compound & symmetry & system & method & remark & result & experimental value \\
\hline
C$_{14}$H$_{14}$Cl$_2$N$_2$O$_4$Pt & C2/c, no. 15 & at 4.5 GPa & PET-OMat-S+D3(BJ) (machine-learned potential) & - & atomic volume 9.0 Å³/atom & C14H14Cl2N2O4Pt (C2/c) at ambient pressure: volume 10.99 Å³/atom (150 K, diffraction) \\
WVSTe3 & P3m1 & on the lattice of WMoSTe3 & r²SCAN+rVV10 & - & magnetic moment per atom 0.16 μ_B/atom & - \\
YNbS$_4$ & I4$_1$/a, no. 88 & - & MACE-MPA-0+D3(BJ) (machine-learned potential) & - & atomic volume 22.0 Å³/atom & - \\
CsIF & I4/mmm, no. 139 & - & PBEsol & without LO-TO splitting & highest optical phonon frequency at Γ 252 cm^-1 & - \\
ordered Cd$_{0.5}$Zn$_{0.5}$Se & P3m1, no. 156 & on the lattice of CdZnS2 & PBEsol & - & mean nearest-neighbor separation 2.396 Å; Se-site bond length averaged over the 4 nearest neighbours 2.430 Å & - \\
Zn$_7$S$_3$Te$_4$ & R3m, no. 160 & - & PBEsol & - & atomic volume 24.1 Å³/atom & - \\
Nb$_2$WMo$_4$ & Fmm2, no. 42 & at 6 GPa & r2SCAN & - & atomic volume 15.9 Å³/atom & - \\
HfIrCu & Cmcm & - & WC & - & calculated bandgap energy 0.00 eV & - \\
Sr$_3$In$_3$Ge$_2$TaO$_{14}$ & P321, no. 150 & - & PBEsol & - & ΔH$_f$ -2.28 eV/atom & - \\
LaY$_2$Lu$_3$O$_9$ & Cm, no. 8 & - & PBEsol & - & calculated lowest direct bandgap 3.800 eV & - \\
TiFe$_3$PtNi & Amm2, no. 38 & - & LAK & doubtful & magnetic moment per atom 1.24 μ_B/atom & - \\
Mn$_6$S$_4$SeTe & Cm, no. 8 & +1% uniaxial strain along [001] & HSE06 & not the ground state & atomic volume 25.0 Å³/atom & - \\